{"compound": "ZrNbMn", "space_group": "No. 74", "system": "+1.6% uniaxial strain parallel to [001]", "method": "DFT (PBE)", "calculated band gap [eV]": 0.00}
{"compound": "CuPt-ordered In2PAs", "space_group": "No. 160", "system": "-1% (0001) biaxial strain", "method": "DFT (r2SCAN)", "calculated band gap [eV]": 0.59}
{"compound": "Hf3SnO8", "space_group": "No. 10", "system": "pressurized to 3 GPa", "method": "GW (G₀W₀@PBEsol)", "calculated band gap [eV]": 4.73}
{"compound": "Ba2GaTaO6", "space_group": "P4/mmm", "system": "+2.4% biaxial strain in the (100) plane, other dimensions held", "method": "HSE06@PBE", "calculated band gap [eV]": 3.23}
{"compound": "LiAlVP3", "space_group": "Ama2", "method": "SCAN", "calculated band gap [eV]": 0.00}
{"compound": "Ni3TeP3Cl3", "space_group": "No. 146", "system": "+0.8% uniaxial strain parallel to [0001]", "method": "DFT-LDA", "calculated band gap [eV]": 0.00}
{"compound": "Mn (manganese)", "space_group": "No. 225", "system": "pressurized to 6 GPa", "method": "DFT (PBEsol)", "calculated band gap [eV]": 0.00, "measured": "Mn (β, P4132) at ambient pressure: band gap 0 eV (metallic, no gap)"}
{"compound": "TiSnS4", "system": "sheet", "method": "HSEsol", "calculated band gap [eV]": 0.75}
{"compound": "vacancy-ordered double perovskite cesium hexachlorostannate", "method": "HSE06@PBE", "calculated band gap [eV]": 4.04, "measured": "band gap 3.9 eV (vacancy-ordered double perovskite)"}
{"compound": "Ba2ZrSnO6", "space_group": "No. 123", "system": "+1% (001) biaxial strain, out-of-plane dimension fixed", "method": "PW91", "calculated band gap [eV]": 2.00, "measured": "unstrained BaZr0.5Sn0.5O3 (alloy, Pm-3m): band gap 4.2 eV (UV-vis diffuse reflectance at room temperature)"}
{"compound": "Ir2RhNiAl4", "space_group": "No. 99", "method": "DFT (PBE)", "calculated band gap [eV]": 0.00}
{"compound": "Ta5NbN6", "space_group": "No. 44", "method": "DFT (PBE)", "calculated band gap [eV]": 0.00}